Computed values

Ta-Ir-Co-Al compound TaIrCoAl (space group R3m), (110)-plane biaxial strain: -3%, cell clamped out of plane | DFT (LDA) | largest local spin magnetic moment μ<sub>spin</sub>: 1.029 μB
Li-Mg-Zn-Bi compound Li<sub>2</sub>MgZnBi<sub>2</sub> (space group P-4m2), using the Li<sub>2</sub>MgZnSb<sub>2</sub> cell parameters | DFT-PBEsol (remark: doubtful: the gap is so narrow that the bands may be crossed or inverted) | calculated minimum direct band gap: 0.049 eV
SbInO3 (space group Pnma) | DFT-r2SCAN | V/N: 13 Å3/atom
Zr-Sc-Ag compound Zr<sub>3</sub>ScAg<sub>4</sub> (space group I4mm) | SOGGA11 | calculated band-gap energy: 0.0 eV
hafnium molybdenum germanide (HfMoGe<sub>4</sub>) (space group C2/m) | r²SCAN+SOC | E<sub>form</sub>: -0.2 eV atom⁻¹
NbIr (space group P4/mmm) | DFT-HSE06 (remark: without LO-TO splitting) | maximum zone-center phonon frequency (no LO-TO splitting): 210 cm^-1
TiSiC<sub>2</sub> (space group P-4m2) | PET-OMat-S (machine-learned potential) | E<sub>form</sub>: 0.0 eV atom⁻¹
Mg-V-Rh compound Mg<sub>3</sub>VRh<sub>4</sub> (space group R-3m) | PET-MAD-S 1.6 (machine-learned potential) | shear modulus (VRH average): 77.64 GPa | E<sub>Hill</sub>: 196.8 GPa | elastic stiffness c11: 246.1 GPa | elastic stiffness c12: 93.32 GPa | elastic stiffness c13: 86.63 GPa | elastic stiffness c33: 245.9 GPa
NbTa3 (space group Immm), at 8 GPa | MS0 | calculated band-gap energy: 0.0 eV
Ca-La-Au compound CaLaAu<sub>4</sub> (space group Imm2) | r²SCAN+SOC | electronic DOS in a window of about ±0.2 eV centered on the Fermi energy: 0.551 states/eV per atom
vanadium cobalt selenide (VCo<sub>3</sub>Se<sub>4</sub>) (space group P-43m) | rSCAN | E<sub>form</sub>: -0.3 eV atom⁻¹
CsBrF<sub>2</sub> (space group P6<sub>3</sub>/mmc) | PET-MAD-S 1.6 (machine-learned potential) (remark: without LO-TO splitting) | maximum zone-center phonon frequency (no LO-TO splitting): 491 cm^-1
Sr-In-Ga compound SrInGa (space group P3m1) | BEEF-vdW | E<sub>form</sub>: -0.4 eV atom⁻¹
Sn3S5Se (space group R3) | r²SCAN+rVV10 | reciprocal of the direction-averaged inverse hole effective mass: 1.075 m_0
Fe3MnB2 (space group Fmm2) | SevenNet-l3i5 (machine-learned potential) | lowest optical phonon frequency at Γ (imaginary shown as negative): -120.8 cm^-1
2H-MoTe2 (space group P63/mmc), -1.5% uniaxial strain along [1-100] | r²SCAN+rVV10 | lattice constant a: 3.506 Å | cell length c: 14.22 Å | volumetric mass density: 7.632 g/cc | mean NN distance: 2.709 Å | shortest Te–X distance (X in the first shell): 2.709 Å | maximum first-shell bond length around tellurium: 2.721 Å [expt.: unstrained MoTe2 (2H, P63/mmc): a = 3.519, c = 13.964 Å (slightly Te-deficient, MoTe2-x with x 0.01 to 0.1); unstrained MoTe2 (hexagonal, P63/mmc): density = 7.78 g/cm³ (powder, theoretical density from lattice constants)]
calcite-type InBO<sub>3</sub> | DFT-r2SCAN | shear modulus (VRH average): 77.13 GPa | E<sub>Hill</sub>: 201.6 GPa | elastic stiffness c11: 336.8 GPa | elastic stiffness c12: 143.3 GPa | elastic stiffness c13: 118.6 GPa | elastic stiffness c33: 198.1 GPa
B3 AlP | PET-OMat-S (machine-learned potential) | V/N: 21 Å3/atom
Ti-V-W compound Ti<sub>2</sub>V<sub>2</sub>W<sub>3</sub> (space group R-3m) | DFT-HSE06 | electronic DOS in a window of about ±0.2 eV centered on the Fermi energy: 0.848 states/eV per atom
lanthanum cobalt zinc germanide (La<sub>2</sub>Co<sub>4</sub>ZnGe<sub>3</sub>) (space group P-4m2) | MACE-MPA-0 (machine-learned potential) | V/N: 17 Å3/atom
RuRh2Pt (space group P4/mmm) | DFT-PBEsol (remark: without LO-TO splitting) | maximum zone-center phonon frequency (no LO-TO splitting): 250 cm^-1
TaFeRh2 (space group P4/mmm), on the lattice of TaRuRh2 | DFT (LDA) | net magnetic moment μ: 0.4 Bohr magnetons per atom
Sc<sub>2</sub>AsSe (space group Pmmn) | DFT-PBEsol | θ<sub>D</sub> from the mean sound velocity: 406.0 K
beryllium lead zinc sulfide (BePbZn<sub>2</sub>S<sub>4</sub>) (space group I-42m) | DFT (LDA) | E<sub>form</sub>: -0.7 eV atom⁻¹
tungsten molybdenum selenide (WMo<sub>3</sub>Se<sub>8</sub>) (space group P-6m2), [11-20] axis strained uniaxially by -0.75% | r²SCAN+D3(BJ) | calculated minimum direct band gap: 1.409 eV
W-Pd compound WPd<sub>4</sub> (space group I4/mmm) | DFT-r2SCAN | lowest optical phonon frequency at Γ (imaginary shown as negative): 76.27 cm^-1
BiSbSTeSe (space group Cm), +2% biaxial strain in the (100) plane, other dimensions held | r²SCAN+D3(BJ) (remark: without LO-TO splitting) | maximum zone-center phonon frequency (no LO-TO splitting): 224 cm^-1
beryllium cadmium telluride (BeCd<sub>2</sub>Te<sub>3</sub>) (space group P3m1), +2.4% isotropic strain within the (0001) plane | DFT-PBEsol | lowest optical phonon frequency at Γ (imaginary shown as negative): 21.34 cm^-1
Ca-Al compound CaAl<sub>3</sub> (space group Fm-3m) | DFT-PBEsol (remark: doubtful) | electronic DOS in a window of about ±0.2 eV centered on the Fermi energy: 0.595 states/eV per atom | mean Fermi velocity ⟨v<sub>F</sub>⟩: 7.864 10⁵ m/s
molybdenum nitride (MoN) (space group P6<sub>3</sub>/mmc) | DFT (LDA) | electronic DOS in a window of about ±0.2 eV centered on the Fermi energy: 0.376 states/eV per atom
Au (space group Fm-3m), [001] axis strained uniaxially by +1.5% | EAM (force field) | V/N: 17 Å3/atom [expt.: unstrained Au (Fm-3m): volume = 16.88 Å³/atom (293 K, diffraction)]
W-Mo-Pt compound WMoPt<sub>4</sub> (space group P4/mmm), [001] axis strained uniaxially by +0.8% | TPSS | electronic DOS in a window of about ±0.2 eV centered on the Fermi energy: 0.692 states/eV per atom | E(ε) − E(0): 0.950 meV/atom | longitudinal stress in uniaxial tension (+) or compression (−): 2.449 GPa